Calculated properties

| formula | space group | system | theory | remark | result | lab value |
|---|---|---|---|---|---|---|
| W2Ta | Fmmm | - | PBEsol | - | cell volume per atom 16.2 A^3/atom | - |
| Li6F5Br | P2/m | pressure: 4 GPa | rev-vdW-DF2 | - | m_e* 0.78 mₑ | - |
| Ti3Hf | P6_3/mmc | - | LAK | - | density of electronic states g(E) within roughly 0.2 eV on either side of the Fermi level 0.811 states/eV per atom | - |
| Gd2La5Pt16 | I-42m | - | PBE+U | - | max. atomic spin moment m_s 6.900 μB | - |
| Zn5S2Se2Te | Imm2 | - | HSE06@PBE | - | calculated minimum direct band gap 1.872 eV | - |
| 2H-plumbous iodide | P-3m1 | (0001) biaxial strain, ε = -1.2% | PBE+D3(BJ) | without LO-TO splitting | highest optical phonon frequency at Γ 115 cm⁻¹ | PbI2 (layered hexagonal, P-3m1): highest zone-centre phonon = 94.1 cm⁻¹ (film, 300 K, Raman) |
| InGaN2 | P3m1 | - | GFN1-xTB (tight binding) | without LO-TO splitting | highest optical phonon frequency at Γ 466 cm⁻¹ | - |
| Al3InP4 | Amm2 | - | GFN1-xTB (tight binding) | - | cell volume per atom 22.7 A^3/atom | - |
| Re3S5Se | - | sheet | PW91 | - | density of electronic states g(E) within roughly 0.2 eV on either side of the Fermi level 0.320 states/eV per atom | - |
| lead monoselenide | - | freestanding sheet, +1% in-plane uniaxial strain perpendicular to the shortest lattice vector, other dimensions fixed | PET-OMat-S (machine-learned potential) | - | energy difference ΔE with respect to the unstrained lattice 0.712 meV/atom; σ_2D (uniaxial, tensile positive) 0.471 N/m | - |
| W2MoO9 | P-3m1 | (11-20) biaxial strain, ε = -1.2% | r2SCAN | doubtful | m_h* (harmonic average over directions) 1.679 mₑ | - |
| CSi3 | P3m1 | - | LDA | without LO-TO splitting | highest optical phonon frequency at Γ 717 cm⁻¹ | - |
| caesium lead triiodide | Pm-3m | pressure: 2 GPa | PBE+D3(BJ) | - | calculated minimum direct band gap 0.913 eV | - |
| Ta2NbWRu4 | P4mm | pressure: 2 GPa | r2SCAN | - | volumetric strain -0.766 % | - |
| BiSbO4 | Cmmm | - | rev-vdW-DF2 | - | m_e* 0.37 mₑ | - |
| Nb2CN | P-3m1 | (0001) biaxial strain, ε = -1% | PET-OMat-S (machine-learned potential) | - | cell volume per atom 11.0 A^3/atom | - |